Simulation summary

Task: estimate the r2SCAN meta-GGA result for rhombohedral V₂Zn₃O₈ in R3̄m, #166 (under biaxial strain of -2% in the (0001) plane).
Answer: volume 10.8 Å³ per atom

Q: What does DFT (PBEsol) give for orthorhombic Ga₂BaTe₄ in Cccm, #66?
A: The volume is 33.9 Å³ per atom.

Q: What does r2SCAN meta-GGA give for tetragonal ReRb₂CsO₄ in I4̄2m, #121?
A: The volume is 21.9 Å³ per atom.

Q: What does r²SCAN+D3(BJ) give for monoclinic Pt₂TiSe₆ in C2/m, #12?
A: The volume is 22.4 Å³ per atom.

Task: estimate the DFT (PBEsol) result for orthorhombic NiCoSi in Pnma, #62 (P = 5 GPa).
Answer: volume 10.2 Å³ per atom

Q: What does DFT (PBEsol) give for monoclinic ZnCd₅S₂Te₄ in Cm, #8 (under biaxial strain of +3% in the (001) plane)?
A: The volume is 30.8 Å³ per atom.

Task: estimate the DFT (PBEsol) result for orthorhombic InAg₂SbSe₄ in Cmme, #67.
Answer: volume 22.3 Å³ per atom

Task: estimate the r²SCAN+D3(BJ) result for C4N4O4Si in P21/c.
Answer: volume 13.8 Å³ per atom

Q: What does MACE-MPA-0 (machine-learned potential) give for orthorhombic Pd₂NdSrAs₂ in Imm2, #44?
A: The volume is 22.6 Å³ per atom.

Q: What does DFT (PBEsol) give for cubic InCaF₆ in Fm3̄m, #225 (under biaxial strain of +1.5% in the (001) plane)?
A: The volume is 20.4 Å³ per atom.

Task: estimate the r2SCAN meta-GGA result for HfZr2N in Immm (+1.5% biaxial strain in the (001) plane).
Answer: volume 18.5 Å³ per atom

Q: What does r2SCAN meta-GGA give for MgLa2FeO6 in C2/m?
A: The volume is 11.5 Å³ per atom.

Q: What does DFT (PBEsol) give for orthorhombic IrFe₅ in Cmmm, #65 (P = 7.5 GPa)?
A: The volume is 11.4 Å³ per atom.

Task: estimate the r2SCAN meta-GGA result for HfScIr2 in P42/mmc (+3.6% uniaxial strain along [100]).
Answer: volume 17.1 Å³ per atom

Q: What does r2SCAN meta-GGA give for AgLiAl2Te4 in I-4?
A: The volume is 30.4 Å³ per atom.

Task: estimate the r2SCAN meta-GGA result for tetragonal Cu₄Sc₃ in I4/mmm, #139.
Answer: volume 16.3 Å³ per atom

Q: What does HSE06 hybrid DFT give for monoclinic PdRb₂SSe in C2/m, #12 (ordering with C2/m symmetry, 100% of pairs unlike)?
A: The volume is 28.2 Å³ per atom.

Task: estimate the PET-OMAD-S (machine-learned potential) result for tetragonal AgHg₈ in I4/mmm, #139 (remark: doubtful: it relaxed to a cell whose proportions differ from the given one's by over 8%).
Answer: volume 21.8 Å³ per atom

Q: What does r2SCAN meta-GGA give for rhombohedral Cr₂Hf₅N₃ in R3̄m, #166?
A: The volume is 14.7 Å³ per atom.

Task: estimate the rVV10 result for trigonal V₄ZrSe₁₀ in P3̄m1, #164.
Answer: volume 21.9 Å³ per atom

Q: What does DFT (PBEsol) give for RbAgRuCl6 in P312?
A: The volume is 29.2 Å³ per atom.

Task: estimate the HSE06 hybrid DFT result for Ti2Fe2Co2AlGa in P-4m2.
Answer: volume 11.8 Å³ per atom

Task: estimate the rVV10 result for rhombohedral GaTlSeTe in R3m, #160.
Answer: volume 31.8 Å³ per atom

Q: What does MACE-MPA-0 (machine-learned potential) give for monoclinic W₈NbTa₂ in C2/m, #12?
A: The volume is 16.6 Å³ per atom.

Q: What does BEEF-vdW give for orthorhombic SnZnCu₂S₂Se₂ in Fmm2, #42?
A: The volume is 22.7 Å³ per atom.

Q: What does r²SCAN+D3(BJ) give for C9H11NO3 in P1 (at 1 GPa)?
A: The volume is 8.4 Å³ per atom.
Measurements on C9H11NO3 (P1) at ambient pressure find a volume of 9.32 Å³/atom (173 K, diffraction).

Q: What does AM05 give for cubic Cs₃AsS₄ in I4̄3m, #217?
A: The volume is 38.2 Å³ per atom.

Q: What does DFT (PBEsol) give for alpha-SrSiO₃ (ε_[010] = -1.2%, uniaxial)?
A: The volume is 14.7 Å³ per atom.
In experiments on unstrained SrSiO3 (C2/c), the volume is 14.92 Å³/atom (293 K, diffraction).

Task: estimate the rMS-RPBEl result for hexagonal Hf₄InC₂Bi in P6̄m2, #187.
Answer: volume 17.8 Å³ per atom

Q: What does PET-OMat-S (machine-learned potential) give for tetragonal Mg₄CsSbAs₂ in P4/mmm, #123 (under biaxial strain of +2% in the (100) plane)?
A: The volume is 30.6 Å³ per atom.

Task: estimate the PET-OMat-S+D3(BJ) (machine-learned potential) result for MgY2Se4 in I-4.
Answer: volume 31.4 Å³ per atom

Task: estimate the HSE06 hybrid DFT result for tetragonal Mg₂SiTe₄ in I4̄2m, #121.
Answer: volume 34.6 Å³ per atom